Simulation summary

SnWS₄ in Imma, (001) biaxial strain, ε = +1.5%
functional: PBE
longest S bond length in the first coordination shell: 2.701 Å
relative change in the (001) interplanar spacing: -0.968 %

YScGa₂N₄ in P2/m
functional: PET-OMat-S (machine-learned potential)
softest optical mode frequency at q = 0 (negative if unstable): 65.11 1/cm

Al3B5P8 in P3m1
functional: r²SCAN+D3(BJ)
average volume per atom: 14.6 A^3/atom

ZrTiSiGe in Pm
functional: PBE
remark: doubtful: it includes the strain energy of another functional's geometry
ΔHf: -0.73 eV per atom

Al₄P₂AsSb in Cm
functional: PBE
length of lattice vector a: 13.47 Å
b-axis lattice constant: 4.058 Å
cell parameter along the c axis: 7.026 Å
mass density: 3.217 g/cc
average nearest-neighbour interatomic distance: 2.436 Å
β (conventional cell): 100.0 degrees

NaYF₄ in R-3m, pressure: 5 GPa
functional: PET-OMat-S (machine-learned potential)
average volume per atom: 13.2 A^3/atom

WMoS2Te2 in P-6m2, at 4 GPa
functional: PBE+D3(BJ)
remark: doubtful: the gap is so narrow that the bands may be crossed or inverted
computed Eg^dir: 0.490 eV

trigonal Se in P3₂21, pressure: 4 GPa
functional: PBE+D3
remark: without LO-TO splitting
maximum zone-center phonon frequency (no LO-TO splitting): 204 1/cm
lab value: Se (trigonal, P3121) at ambient pressure: highest zone-centre phonon = 233 cm⁻¹ (vibrational spectroscopy)

ZnGeTi₂O₆ in R3, (0001) biaxial strain, ε = -1%
functional: mBJ
mh* (harmonic average over directions): 2.720 m₀

CoPd in P-6m2, +1.2% uniaxial strain along [11-20]
functional: PET-OMat-S (machine-learned potential)
strain energy: 1.109 meV atom⁻¹
uniaxial stress σ (positive in tension): 2.223 GPa

WSiC₂ in P-4m2
functional: SCAN
remark: doubtful: it includes the strain energy of another functional's geometry
ΔHf: 0.49 eV per atom

Cu₂MnTiS₄ in I-42m
functional: MACE-MPA-0 (machine-learned potential)
remark: not the ground state
ΔHf: -0.72 eV per atom

CaIn₂BiP in P6₃mc
functional: PW91
density of states within about 0.2 eV of the Fermi energy: 0.107 states/eV per atom

YLuSi₂O₇ in C2
functional: r2SCAN
mh* (harmonic average over directions): 2.598 m₀

ScTaNb₂Mn₂ in Imm2, (001) biaxial strain, ε = -3%
functional: r2SCAN
computed VBM–CBM gap: 0.00 eV

Ga₄PAs₂Sb in Cm
functional: PET-OMAD-S (machine-learned potential)
average volume per atom: 23.4 A^3/atom